According to HSE06, LaScGa₂(110) (Fm3̄m) (10.0 Å film) has a calculated VBM–CBM gap of 0.0 eV.
According to r2SCAN+SOC, Cs₂SnCl₆(101̄0) (P3̄m1) (6.2 Å film) has a calculated VBM–CBM gap of 3.4 eV. Experimentally, bulk Cs2SnCl6 (Fm-3m) has an optical gap of 4.89 eV (powder, diffuse reflectance).
According to r2SCAN-L, Ru₂Al₃ (I4/mmm) has a calculated VBM–CBM gap of 0.0 eV.
At the HISS+SOC level, Ga₅PAs₃Sb(010) (Cm) (4.0 Å film) shows a calculated VBM–CBM gap of 2.4 eV.